Simulation summary

Formula, Symmetry, System, measured, Functional, Result
monoclinic ZrO2, P21/c, -1.2% uniaxial strain along [010], "unstrained ZrO2 (monoclinic, P21/c): smallest direct gap = 5.3 eV (electron energy loss spectroscopy)", PBEsol0, computed minimum direct band gap 6.012 eV
Al5C3N, "P6_3mc, No. 186", under biaxial strain of +1.5% in the (10-10) plane, "unstrained Al5C3N (P63mc): density = 3.039 g/cm³ (X-ray density, X-ray diffraction); unstrained Al5C3N (hexagonal, P63mc): a = 3.287, c = 21.634 Å", r2SCAN, unit-cell parameter c 22.01 Å; theoretical density 2.956 g/cc; average nearest-neighbour interatomic distance 1.934 Å; min. Al–1NN distance 1.858 Å; longest Al bond length in the first coordination shell 2.175 Å; perpendicular strain ε⊥ along the (10-10) normal -0.739 %